DFT results

Formula & Symmetry & Case & Functional & Remark & Result & expt. \\
\hline
LiNbO3-type TiFeO₃ & - & - & revTPSS & doubtful: it includes the strain energy of another functional's geometry & formation energy -2.19 eV/atom & TiFeO3 (ilmenite, R-3): formation enthalpy -297.9 kcal/mol (298 K) \\
orthorhombic Mg1 Se3 Zn2 & Pmm2 & - & DFT (r2SCAN) & - & volume 23.9 Å³/atom & - \\
hexagonal Nb1 Te4 W1 & P-6m2 & - & r²SCAN+rVV10 & - & density of states within about 0.2 eV of the Fermi level 0.503 states/eV per atom & - \\
tetragonal ordered SrZr₀.₅Ti₀.₅O₃ & I4/m & +0.5% uniaxial strain parallel to [001] & DFT (PBEsol) & without LO-TO splitting & highest zone-center phonon frequency 803 cm-1 & - \\
tetragonal Eu1 Ga4 & I4/mmm & +4.5% (001) biaxial strain & LAK & - & net magnetic moment 1.39 μB/atom & unstrained Eu1 Ga4 (BaAl4-type tetragonal, I4/mmm): saturation moment per atom 1.4 μB (single crystal, in a saturating field, 2 K, isothermal magnetisation) \\
defect chalcopyrite zinc selenogallate & - & +3% (001) biaxial strain & PET-OMat-S+D3(BJ) (machine-learned potential) & - & energy relative to the unstrained cell 7.476 meV/atom; mean in-plane stress, positive in tension 1.592 GPa & - \\
cubic nickel disilicide & Fm-3m & external pressure of 4.5 GPa & DFT (PBEsol) & - & lowest optical phonon at the zone centre (negative if imaginary) 330.2 cm⁻¹ & - \\
rhombohedral ordered In₀.₅Al₀.₅Sb & R3m & - & PET-OMAD-S (machine-learned potential) & - & bulk modulus 47 GPa & - \\
orthorhombic Hf1 O8 Si1 Zr2 & Cmmm & fixed Zr₂TiSiO₈ cell & DFT (PBE) & - & hole mass (harmonic mean over directions) 2.162 m_e & - \\
WC-type molybdenum monocarbide & - & - & DFT (PBEsol) & - & density of states within about 0.2 eV of the Fermi level 0.211 states/eV per atom; mean Fermi velocity 5.666 10⁵ m/s; shear modulus (Hill average) 259.7 GPa; Young's modulus (Hill average) 632.5 GPa; elastic constant C11 659.6 GPa; elastic constant C12 224.7 GPa & - \\
trigonal ordered MoSe₀.₅Te₁.₅ & P3m1 & +1% uniaxial strain parallel to [11-20] & DFT-LDA & - & calculated smallest direct gap 0.826 eV & - \\
tetragonal Al1 In1 Sb3 Y1 & I4mm & - & DFT (PBE) & - & formation energy -0.29 eV/atom & - \\
3C-gallium monophosphide & - & - & DFT (PBEsol) & - & Poisson's ratio (Hill average) 0.241; Vickers hardness (empirical estimate) 8.016 GPa; longitudinal speed of sound in a polycrystal 6.119 km/s; transverse speed of sound in a polycrystal 3.573 km/s; elastic Debye temperature 433.9 K & Poisson's ratio 0.31 (single crystal), Knoop hardness 9.45 GPa (25 g load, varies by ±1550 MPa with indenter orientation), longitudinal speed of sound 6.32 km/s (298 K), transverse speed of sound 3.75 km/s, Debye temperature 460 K (zincblende, 300 K) \\
trigonal Al5 In1 Sb6 & P31m & +1.2% (10-10) biaxial strain & DFT (PBE) & - & mean electron effective mass 0.06 m_e & - \\
gallium monotelluride & - & ultrathin sheet, under an in-plane biaxial strain of +3% & DFT (PBEsol) & - & ionization energy 5.26 eV & - \\
wurtzite aluminium antimonide & - & - & DFT (PBEsol) & without LO-TO splitting & highest zone-center phonon frequency 319 cm-1 & AlSb (F-43m): highest zone-centre phonon 319 cm⁻¹ (infrared reststrahlen reflectivity) \\
tetragonal Cr1 N2 Ta1 & P4/mmm & fixed TiTaN₂ cell & DFT (PBE) & - & net magnetic moment 0.64 μB/atom & - \\
orthorhombic Al2 As2 Bi1 In2 Sb1 & Pmm2 & - & PET-OMAD-S (machine-learned potential) & - & shear modulus (Hill average) 21.99 GPa; Young's modulus (Hill average) 57.46 GPa & - \\
Cu3Au-type NiPt₃ & - & - & DFT (r2SCAN) & not the ground state; doubtful & net magnetic moment 0.44 μB/atom & - \\
tetragonal Mn₃Ga & - & - & DFT (PBEsol) & - & volume 12.1 Å³/atom & - \\
tetragonal Se2 Sn1 Te1 Zn2 & I4/mmm & - & DFT (PBE) & doubtful: it includes the strain energy of another functional's geometry & formation energy -0.21 eV/atom & - \\
tetragonal Hf1 O4 W1 & P-4m2 & fixed HfZrO₄ cell & LAK & - & density of states within about 0.2 eV of the Fermi level 0.664 states/eV per atom & - \\
trigonal Re1 S1 Se1 & P3m1 & - & DFT-LDA & - & density of states within about 0.4 eV of the Fermi level 0.680 states/eV per atom & - \\
rock-salt SrO & Fm-3m & - & MS2 & - & calculated smallest direct gap 3.658 eV & smallest direct gap 5.79 eV (NaCl structure, 2 K, at X) \\